Calculated properties

Compound, Space group, Case, Method, Remark, Result, experiment
BiMgTl, P4/nmm, -, PBEsol, -, bulk modulus B0 32 GPa, -
WVCN, R3m, -, LAK, -, mean density of states in a window of roughly ±0.2 eV centred on EF 0.431 states/eV per atom; average electron speed at the Fermi level 4.551 10⁵ m/s, -
2H-aluminum nitride, -, (0001) plane strained biaxially by -1.2%, PBEsol, without LO-TO splitting, top zone-centre optical mode 724 cm⁻¹, "AlN (F-43m): highest zone-centre phonon 646 cm⁻¹ (film, infrared spectroscopic ellipsometry)"
Al₃Ag, P4/mmm, -, rSCAN, -, mean density of states in a window of roughly ±0.2 eV centred on EF 0.327 states/eV per atom, -
MoAu3, Fm-3m, -, PBEsol, not the ground state; doubtful, mean density of states in a window of roughly ±0.4 eV centred on EF 0.978 states/eV per atom; degree of spin polarisation around EF 26.68 %, -
Zr₄CN₃, Pm3̄m, -, LDA, -, mean density of states in a window of roughly ±0.4 eV centred on EF 0.281 states/eV per atom; ΔH_mix relative to ZrC (Fm3̄m) and ZrN (Fm3̄m) -32.73 meV atom⁻¹, -
BeO (beryllium oxide), Fm3̄m, -, HSEsol, -, calculated Eg^dir 10.61 eV, BeO (P63mc): band gap 10.6 eV
wurtzite zinc sulfide, -, (0001) plane strained biaxially by +3%, PBEsol on HSE06 bands with spin–orbit coupling, -, "electron mobility averaged over all directions at 300 K 398.7 cm²/(V s); μn (∥ strain plane, avg., 300 K) 403.9 cm²/(V s); mobility of electrons along the normal to the strained plane at T = 300 K 388.3 cm²/(V s); orientation-averaged mobility of holes at 300 K 59.24 cm²/(V s); mean mobility of holes parallel to the strained plane at 300 K 34.30 cm²/(V s); hole drift mobility perpendicular to the plane of strain (T = 300 K) 109.1 cm²/(V s)", "unstrained ZnS (phase not stated): hole mobility 10 cm²/(V s) (300 K, high-purity); unstrained ZnS (zincblende, F-43m): electron mobility 0.014 m²/(V s) (293 K)"